Calculated properties

| Compound | Space group | lab value | Functional | Remark | Result |
|---|---|---|---|---|---|
| GdPt₂ | Fd-3m, No. 227 | formation enthalpy = -299.9 kJ/mol (powder, direct synthesis calorimetry) | rVV10 | - | energy of formation -1.08 eV/atom |
| BaNd₂Ti₃O₁₀ | P2₁/m, No. 11 | - | HSE06 | it relaxed far from the starting structure | energy of formation -3.38 eV/atom |
| PbFeO(BO₃) | Pnma, No. 62 | a = 7.009, b = 5.941, c = 8.334 Å (293 K, diffraction, on the paper's own axes) | HSEsol | - | lattice constant a 7.119 Å; lattice constant b 5.941 Å; lattice constant c 8.189 Å |
| CrOCl | Pmmn | - | r²SCAN | - | cohesive energy 4.56 eV per atom |
| perovskite KZnF₃ | - | - | r²SCAN0 | - | theoretical band gap 7.71 eV |
| ZrPd | Cmcm | - | vdW-DF2 | - | lattice constant a 3.496 Å; lattice constant b 10.638 Å; lattice constant c 4.445 Å |
| chalcopyrite ZnSnP₂ | I-42d, No. 122 | - | RPBE | the highest polar mode's | TO phonon at Γ 329 cm⁻¹ |
| åkermanite (Ca₂MgSi₂O₇) | - | refractive index = 1.63 (akermanite, at 589 nm, single value for birefringent crystal), size of the birefringence = 0.006 (åkermanite) | r²SCANh | of the electrons alone, at long wavelengths | refractive index 1.63; birefringence 0.00782 |